Calculated properties

PBEsol gives monoclinic HfSnO4 (Pm) an average of the 7 shortest interatomic distances from the Sn site of 2.174 Å.

r2SCAN predicts that orthorhombic In2Al2B3N7 (Imm2) has an average volume per atom of 9.5 Å^3/atom.

PET-OMat-S (machine-learned potential) gives orthorhombic Pt3Cu3Ga2 (Pmmm) a lowest Γ-point phonon frequency excluding acoustic modes (imaginary reported as negative) of 62.17 cm⁻¹.

r2SCAN+rVV10 gives tetragonal NaInSe2 (I-42d) (on the lattice of NaInS2) a CBM effective mass of 0.23 m0.

HSE06 predicts that Fe7InCN (P4/nmm) (remark: doubtful: it includes the strain energy of another functional's geometry) has a formation enthalpy of 0.21 eV per atom.

r2SCAN predicts that rhombohedral CsIrS2 (R3m) has a hole eff. mass (directional harmonic avg.) of 0.933 m0, a G_VRH of 41.74 GPa, a Young's modulus E in the Hill approximation of 105.9 GPa, a C11 of 161.3 GPa and a C12 of 54.54 GPa.

HSE06 gives Cs6TeSO8F2 (F-43m) (+1.5% biaxial strain in the (111) plane) a CBM effective mass of 0.75 m0.

r2SCAN predicts that rhombohedral ordered Ca2NBr0.5I0.5 (R-3m) has a bulk modulus B_0 of 58 GPa.

PBEsol predicts that orthorhombic TaV3Ir2Co4 (Amm2) has a calculated energy gap of 0.00 eV.

TM gives trigonal TlRuCrO6 (P-31m) a N(E) within ~0.4 eV of E_F of 0.650 states/eV per atom, a spin polarization near the Fermi level of 31.26 % and a largest local magnetic moment (spin contribution) of 1.806 μ_B.

PBEsol predicts that CoNi7 (Fm-3m) (-1% biaxial strain in the (001) plane) has a N(E) within ~0.2 eV of E_F of 1.551 states/eV per atom, a spin polarization near the Fermi level of -80.36 %, a largest local magnetic moment (spin contribution) of 1.674 μ_B, a strain energy per atom of 2.088 meV atom⁻¹ and a mean in-plane stress σ_∥ (positive = tensile) of -3.192 GPa.

PET-OMAD-S (machine-learned potential) gives trigonal ordered Ga0.25Al0.75P0.25As0.75 (P3m1) a formation enthalpy of -0.43 eV per atom.

PET-OMat-S+D3(BJ) (machine-learned potential) gives monoclinic ordered GaTa0.25Nb0.75O4 (C2) an average volume per atom of 10.9 Å^3/atom.

PBEsol+SOC gives tetragonal GdPt3Ge (P4mm) (on the lattice of ScPt3Ge) a total magnetic moment per atom of 1.39 μ_B/atom.

PBEsol predicts that orthorhombic CoPd2 (Immm) (spins up-up-down-down) has a total magnetic moment per atom of 0.00 μ_B/atom.

r2SCAN predicts that Hf4Fe3Rh (Pmmm) has a N(E) within ~0.2 eV of E_F of 0.510 states/eV per atom, a spin polarization near the Fermi level of 51.19 % and a largest local magnetic moment (spin contribution) of 1.044 μ_B.

PBEsol predicts that LiNbO3-type ZnSnO3 (R3c) (+3.6% uniaxial strain along [1-100], other dimensions held) has a CBM effective mass of 0.17 m0.

PET-OMat-S (machine-learned potential) predicts that y-Y2Si2O7 (+4.5% shear strain between [001] and [010]) has a strain energy per atom of 6.222 meV atom⁻¹ and a shear stress σ_s of 3.330 GPa.

rVV10 gives tetragonal CO2 (P42/mnm) (at 2 GPa) (remark: without LO-TO splitting) a highest phonon wavenumber at q = 0 (without LO–TO splitting) of 2279 cm⁻¹. In experiments on CO2 (alpha-CO2 (cubic), Pa-3), the highest zone-centre phonon is 2344 cm⁻¹ (film, 65 K, infrared transmission spectroscopy).

r2SCAN+rVV10 predicts that tetragonal SrTi2HfO6 (P4/mmm) (at 6 GPa) has a calculated energy gap of 0.00 eV.

BEEF-vdW predicts that rhombohedral Sc2AsTe (R-3m) (+3% uniaxial strain along [11-20]) has a calculated energy gap of 0.00 eV.

HISS predicts that trigonal NiAu2InBi (P3m1) has a N(E) within ~0.2 eV of E_F of 0.335 states/eV per atom.

PET-OMat-S (machine-learned potential) predicts that orthorhombic Hf2V2CN3 (Cmmm) has a G_VRH of 150.8 GPa, a Young's modulus E in the Hill approximation of 375.0 GPa, a VRH Poisson's ratio of 0.243, a longitudinal sound velocity v_l (polycrystalline) of 6.666 km/s, a v_t (polycrystal) of 3.884 km/s and a θ_D from the mean sound velocity of 583.1 K.

PBEsol predicts that tetragonal Co2Ag3Al3 (P4/mmm) has a lowest Γ-point phonon frequency excluding acoustic modes (imaginary reported as negative) of 73.86 cm⁻¹.

LDA predicts that hexagonal ordered Sr1.5Ca1.5As2Bi (P-62m) (remark: doubtful: it includes the strain energy of another functional's geometry) has a formation enthalpy of -1.00 eV per atom.

r2SCAN+rVV10 gives MoPd3Si5 (P3m1) a N(E) within ~0.2 eV of E_F of 0.427 states/eV per atom.

rev-vdW-DF2 predicts that Sn4S2Se5Te (P3m1) has a N(E) within ~0.4 eV of E_F of 0.208 states/eV per atom.

LDA predicts that monoclinic C7H4Br2O (P21/m) (+3% biaxial strain in the (010) plane) has a CBM effective mass of 4.31 m0.

rSCAN gives trigonal CoNiCu (P3m1) (at 8 GPa) a N(E) within ~0.2 eV of E_F of 0.917 states/eV per atom, a Fermi-surface average of v_F of 3.512 10⁵ m/s, a spin polarization near the Fermi level of -69.39 % and a largest local magnetic moment (spin contribution) of 1.916 μ_B.

PBEsol predicts that orthorhombic HfNb2Cr2N5 (Imm2) has a density ρ of 8.920 g/cm^3, an avg. NN distance r_NN of 2.108 Å, a unit cell dimension a of 3.070 Å, a unit-cell parameter b of 4.293 Å, a unit cell dimension c of 15.21 Å and an average of the 6 shortest interatomic distances from the Hf site of 2.171 Å.

SCAN predicts that cubic Tl2AgRhCl6 (Fm-3m) (remark: doubtful: it includes the strain energy of another functional's geometry) has a formation enthalpy of -0.94 eV per atom.

SOGGA gives ZnGa2Po4 (Ama2) (remark: doubtful: it includes the strain energy of another functional's geometry) a ΔE relative to the I-4 configuration of 11.82 meV atom⁻¹.